1. HfTiO4 in I-4m2, at 5 GPa: SevenNet-0 (machine-learned potential) lowest optical phonon at the zone centre (negative if imaginary) -102.9 cm⁻¹
2. TiCd2GeO6 in No. 146, (0001) biaxial strain, ε = -1%: SevenNet-0 (machine-learned potential) energy relative to the unstrained cell 2.348 meV/atom, mean in-plane stress, positive in tension -3.126 GPa
3. anatase (titanium dioxide), ε_biax = +3% in the (100) plane, all other strains zero: GFN1-xTB (tight binding) energy relative to the unstrained cell 13.29 meV/atom, mean in-plane stress, positive in tension 6.334 GPa
4. Ge5Si2C in No. 156: PBE density of states within about 0.2 eV of the Fermi level 0.074 states/eV per atom
5. zinc-blende aluminum arsenide in No. 216, +1.5% [111] uniaxial strain: GFN1-xTB (tight binding) volume 22 Å³/atom [measured: unstrained AlAs (F-43m): volume = 22.67 Å³/atom (diffraction)]
6. Ni6FeMn in No. 123, (110) biaxial strain, ε = +2.4%: SCAN magnetic moment 1.4 μB/atom
7. TiCl3, sheet, on the lattice of AlCl3: PBE work function 5.2 eV
8. InAlAsBi in No. 156: LDA elastic constant C33 102.0 GPa, elastic constant C44 18.61 GPa, Poisson's ratio (Hill average) 0.317, longitudinal speed of sound in a polycrystal 3.572 km/s, transverse speed of sound in a polycrystal 1.849 km/s, elastic Debye temperature 200.6 K
9. PtPdGeSi in No. 6, (001) biaxial strain, ε = -2%: PET-OMAD-S (machine-learned potential) energy relative to the unstrained cell 8.251 meV/atom, mean in-plane stress, positive in tension -4.338 GPa
10. MoTaS2Se2 in No. 156, shear strain of +2.25% between the [1-100] and [11-20] directions: PBE+D3(BJ) calculated band gap 0.0 eV
11. Li4YVO6 in C2: PBE formation energy -2.4 eV/atom
12. PtIr2NiSi4 in Pm: PET-OMat-S (machine-learned potential) bulk modulus 192 GPa
13. Ag2KCl3 in No. 71: PBEsol (remark: without LO-TO splitting) highest zone-center phonon 222 cm-1
14. MgZnSe2 in R-3m: PBE (remark: doubtful: the cell is unstable against strain in DFT) bulk modulus 66 GPa
15. bismuth chloride, free-standing 2D crystal, uniaxial strain of -1.6% in the sheet plane, transverse to the shortest primitive vector: PBE ionization potential 7.8 eV
16. ZrHgO2Se in No. 123: LDA formation energy -1.9 eV/atom
17. rock-salt tantalum carbide in No. 225: PBEsol density of states within about 0.2 eV of the Fermi level 0.313 states/eV per atom, mean Fermi velocity 9.595 10⁵ m/s
18. MoZrGeSi3 in No. 38, uniaxial ε_[100] = -2.25%, ε⊥ = 0: PBEsol calculated band gap 0.0 eV
19. MnMo in No. 221: LAK density of states within about 0.2 eV of the Fermi level 0.965 states/eV per atom, mean Fermi velocity 4.768 10⁵ m/s
20. RbMg2AsSe in I-4m2, -1% biaxial strain in the (001) plane: PBEsol volume 31 Å³/atom
21. cerium monoxide in No. 225, (111) biaxial strain, ε = -1%: SevenNet-0 (machine-learned potential) lowest optical phonon at the zone centre (negative if imaginary) 255.6 cm⁻¹
22. Re2Si in No. 194: PBEsol formation energy 0.2 eV/atom
23. HgCd2F6 in No. 164, (0001) biaxial strain, ε = -1.5%: HSE06@PBE calculated smallest direct gap 3.863 eV
24. chalcopyrite BeSiN2 in I-42d, -1.6% uniaxial strain along [001]: PBE calculated smallest direct gap 3.368 eV
25. GaAlP2 in P3m1, +0.75% uniaxial strain along [11-20]: optB88-vdW hole mass (harmonic mean over directions) 0.302 m_e
26. Fe2TeO6 in P42/mnm: PBE+U volume 11 Å³/atom [measured: volume = 10.71 Å³/atom (diffraction)]
27. Bi2Sn2Se5 in No. 8: SCAN (remark: doubtful: it includes the strain energy of another functional's geometry) formation energy -0.3 eV/atom
28. TaSiC2 in No. 156: PET-OMat-S (machine-learned potential) bulk modulus 192 GPa
29. Pd3Mg in No. 221, constrained to the MgAg3 lattice: PBE (remark: doubtful) mean Fermi velocity 2.806 10⁵ m/s
30. PdCuAgSb in No. 216: WC density of states within about 0.2 eV of the Fermi level 0.286 states/eV per atom, mean Fermi velocity 8.311 10⁵ m/s
31. L12 Fe3Pt in Pm-3m, at 9 GPa: PBE (remark: without LO-TO splitting) highest zone-center phonon 295 cm-1
32. Pb4Zn2SeTe5 in Pm: PBE (remark: doubtful: the result may have an error that comes from the set-up or the analysis) electron effective mass 0.39 m_e